DFT results

compound; symmetry; system; theory; result; experiment
TiNi2MnO6; R3; -; PBE; maximum site-projected spin moment 2.123 μ_B; -
Li2CoGe2O6; Fdd2; -; PBE+U; maximum site-projected spin moment 2.690 μ_B; -
CdCl2-type NiCl2; R-3m; +1% biaxial strain in the (0001) plane; rev-vdW-DF2; "maximum site-projected spin moment 1.426 μ_B; E(ε) − E(0) 1.105 meV atom⁻¹; avg. in-plane stress (+ = tension) 1.173 GPa"; unstrained NiCl2 (R-3m): ordered moment = 2.11 μB (for Ni)
Ni3MgO4; R-3m; -; PW91; maximum site-projected spin moment 1.349 μ_B; -
PdCeAs; P6_3/mmc; -; HSE03; maximum site-projected spin moment 0.995 μ_B; -
A-site-ordered spinel Cr4GaCuS8; -; -1% [111] uniaxial strain; PBE; "maximum site-projected spin moment 2.662 μ_B; E(ε) − E(0) 0.727 meV atom⁻¹"; unstrained Cr4GaCuS8 (F-43m): ordered moment = 2.47 μB (for Cr, 2 K, powder neutron diffraction)
M'-type TaDyO4; -; -; PBE; maximum site-projected spin moment 4.859 μ_B; -
spinel Cr2HgS4; -; -3% [001] uniaxial strain; r²SCAN+rVV10; maximum site-projected spin moment 3.026 μ_B; unstrained Cr2HgS4 (Fd-3m): ordered moment = 2.71 μB (for Cr, 4.2 K)
V3MnLi2O8; P6_3mc; -; r2SCAN; maximum site-projected spin moment 4.162 μ_B; -
Ni3FeNa4O8; C2/m; -; PBE+U; maximum site-projected spin moment 4.000 μ_B; -
Sr2ZrMnO6; Fm-3m; -; r2SCAN; maximum site-projected spin moment 2.810 μ_B; -
FeK2O3; Cmcm; -; vdW-DF2; maximum site-projected spin moment 2.756 μ_B; -
TiZrMn2O6; R3; -; PBE+U; maximum site-projected spin moment 4.498 μ_B; -
Bi5MnBa6; Pmmn; -; PBE; maximum site-projected spin moment 3.850 μ_B; -
Ta2TiHfO8; C222; -; LDA; maximum site-projected spin moment 0.840 μ_B; -
NiSr2B2O6; P2_1/c; -; PBE+U; maximum site-projected spin moment 1.770 μ_B; -
CrSBr; -; nanosheet, uniaxially strained in-plane by +1.2%, normal to a shortest lattice vector; PBE+U; maximum site-projected spin moment 2.981 μ_B; -
MnCoOS; Cm; -; HSEsol; maximum site-projected spin moment 4.429 μ_B; -
Ru2LaKO6; I-42m; -; HSE06; maximum site-projected spin moment 1.401 μ_B; -
Mn4CdSr3O8; Pmmm; -; PBE+U; maximum site-projected spin moment 4.290 μ_B; -
NaMnGe2O6; C2/c; -; PBE+U; maximum site-projected spin moment 3.890 μ_B; ordered moment = 1.92 μB (for Mn, 3 K, neutron powder diffraction)
CrLiK2F6; Fm-3m; -; r2SCAN; maximum site-projected spin moment 2.860 μ_B; -
defect chalcopyrite Ga2MnS4; -; FM; HSE06; maximum site-projected spin moment 4.401 μ_B; -
SbFeSe3; R3; +0.8% [11-20] uniaxial strain; PBEsol; "maximum site-projected spin moment 2.674 μ_B; E(ε) − E(0) 0.186 meV atom⁻¹; uniaxial stress (+ tensile, − compressive) 0.367 GPa"; -